In experiments on VC (NaCl type, Fm-3m), the band gap is 0 eV (a metal, no gap). VC (P-6m2) was studied in r2SCAN meta-GGA, where its calculated band-gap energy equals 0.0 eV.
In the lab, LaMnO3 (Pnma) shows a volume of 12.14 Å³/atom (diffraction). Within MACE-MPA-0 (machine-learned potential), LaMnO3 (C2/m) (remark: not the ground state) is found to have an atomic volume of 13 Å³ per atom.
Within HSE06 hybrid DFT, Pb2Mg5S4Se3 (R3m) (remark: doubtful: it includes the strain energy of another functional's geometry) is found to have an E_f of -1.1 eV/atom.
Within HSE12s, Co3Ni3Cu (Cm) is found to have a magnetic moment per atom of 1.3 Bohr magnetons per atom.
Within DFT (PBEsol), In4N2AsSb (P3m1) is found to have an E_f of 0.2 eV/atom.
In the lab, C8H7BrO2Ru (P-1) shows a volume of 12.71 Å³/atom (298 K, diffraction). C8H7BrO2Ru (P-1) was studied in r2SCAN+rVV10, where its atomic volume equals 12 Å³ per atom.
Mg2Co3Ga (R-3m) was studied in HSE06 hybrid DFT (remark: doubtful; without LO-TO splitting), where its highest optical phonon frequency at Γ equals 325 1/cm.
TaW2Mo5 (P4/mmm) was studied in r2SCAN meta-GGA, where its calculated band-gap energy equals 0.0 eV.
HF (Fm-3m) (at 1.5 GPa) was studied in rev-vdW-DF2, where its threshold energy for strong absorption (10 per micrometer) equals 3.896 eV, its reflectivity R(λ = 589 nm) equals 14.85 %, its real part of the complex refractive index at 589 nm equals 2.254, its absorption index k at 589 nm equals 0.000, its real part of the complex refractive index at 193 nm equals 2.709 and its absorption index k at 193 nm equals 1.231.
AlSc2InN4 (P2/m) was studied in DFT (PBEsol), where its compression modulus equals 212 GPa.
Experimentally, CaTiO3 (Pnma) has a = 3.8 Å (perovskite, pseudocubic cell, true symmetry lower, on the paper's own axes) and a density of 4.1 g/cm³ (orthorhombic). orthorhombic CaTiO3 was studied in DFT (PBEsol), where its lattice parameter a equals 5.442 Å, its lattice parameter b equals 7.602 Å, its lattice parameter c equals 5.344 Å, its mass per unit volume equals 4.084 g/cc, its nearest-neighbor distance averaged over all atoms equals 2.027 Å and its closest interatomic contact involving titanium equals 1.949 Å.
Within r2SCAN meta-GGA, TiGeO4 (I-4) is found to have a compression modulus of 10 GPa.
Experimentally, unstrained MgGeO3 (Pbca) has an optical gap of 5.68 eV (polycrystal, 295 K, diffuse reflectance). ilmenite-type MgGeO3 (R-3) (uniaxially strained by -1.5% along [1-100], zero transverse strain) was studied in DD-RSH-CAM, where its calculated band-gap energy equals 8.0 eV.
Gd2YMn4Sn4 (Immm) was studied in DFT (PBEsol) (remark: not the ground state), where its E_f equals -0.3 eV/atom.
Within HISS, MgGe2Sn2O5 (Cm) is found to have a calculated Eg (direct) of 2.888 eV.
Within r2SCAN+D3(BJ), HfO3 (Cmcm) is found to have a calculated band-gap energy of 3.5 eV.